Calculated properties

rev-vdW-DF2 run on trigonal lead silicide Pb3Si5 (P3m1), shear strain of +3% between the [11-20] and [1-100] directions finished: DOS within ~0.2 eV of EF = 0.265 states/eV per atom, ΔE vs. the undeformed cell = 2.139 meV atom⁻¹, σ_shear = 0.711 GPa
DFT-r2SCAN run on orthorhombic hafnium zirconium nitride Hf3ZrN2 (Amm2), under 15 GPa finished: DOS within ~0.2 eV of EF = 0.384 states/eV per atom
DFT-PBE run on cubic intermetallic LiPd3 (Pm-3m) finished: DOS within ~0.2 eV of EF = 0.989 states/eV per atom, mean carrier speed at the Fermi energy = 3.068 10⁵ m/s
DFT-PBE run on orthorhombic intermetallic Hf2NiCu (Amm2), (001) plane strained biaxially by -0.5% finished: DOS within ~0.2 eV of EF = 0.976 states/eV per atom, mean carrier speed at the Fermi energy = 2.182 10⁵ m/s, ΔE vs. the undeformed cell = -0.200 meV atom⁻¹, avg. in-plane stress (+ = tension) = -1.135 GPa
rev-vdW-DF2 run on 3R-niobium disulfide (R3m) finished: DOS within ~0.2 eV of EF = 0.899 states/eV per atom, mean carrier speed at the Fermi energy = 2.327 10⁵ m/s
AM05 run on hexagonal intermetallic Au3Sn (P-6m2), under 7.5 GPa finished: DOS within ~0.2 eV of EF = 0.308 states/eV per atom, mean carrier speed at the Fermi energy = 11.39 10⁵ m/s
DFT-PBE run on Pd2Ni2GeSi3 (Pm), +1.5% uniaxial strain along [001], other dimensions held finished: DOS within ~0.2 eV of EF = 0.349 states/eV per atom, ΔE vs. the undeformed cell = 2.050 meV atom⁻¹, uniaxial stress σ (positive in tension) = 3.035 GPa
DFT-PBE run on orthorhombic intermetallic YNiPb3 (Cmmm) finished: DOS within ~0.2 eV of EF = 0.426 states/eV per atom
DFT-PBE run on rhombohedral lanthanum ferrite (R-3c), under 8 GPa finished: DOS within ~0.2 eV of EF = 0.525 states/eV per atom, spin polarization around the Fermi energy = -65.43 %, maximum atom-resolved spin moment = 2.354 μ_B; vs experimental value: LaFeO3 (orthorhombic perovskite, Pnma) at ambient pressure: ordered moment 3.9 μB (for Fe)
DFT-PBE run on hexagonal intermetallic AuNiSn2 (P-6m2) finished: DOS within ~0.2 eV of EF = 0.426 states/eV per atom
r2SCAN+rVV10 run on monoclinic platinum palladium nickel silicide PtPd2Ni3Si3 (Pm), (001) plane strained biaxially by -1% finished: DOS within ~0.2 eV of EF = 0.216 states/eV per atom
DFT-PBEsol run on tetragonal CdHg3SeTe3 (P4/mmm) finished: DOS within ~0.2 eV of EF = 0.508 states/eV per atom
PBE+D3 run on CaIn2Al2 (Imm2) finished: DOS within ~0.2 eV of EF = 0.295 states/eV per atom
DFT-PBEsol run on Ta2Cr2CN3 (C2/m) finished: DOS within ~0.2 eV of EF = 0.373 states/eV per atom
DFT-PBEsol run on Au2PbCO (Amm2), on the lattice of Au2GeCO (remark: doubtful) finished: DOS within ~0.2 eV of EF = 0.242 states/eV per atom
DFT-PBEsol run on Hf2Au (I4/mmm) finished: DOS within ~0.2 eV of EF = 0.368 states/eV per atom, mean carrier speed at the Fermi energy = 4.957 10⁵ m/s, isotropically averaged Drude plasma energy = 3.763 eV, bare in-plane plasma frequency ωp,ab = 3.868 eV, unscreened plasma frequency along c = 3.543 eV, bulk resistivity × MFP, directional mean = 19.55 10⁻¹⁶ Ω m²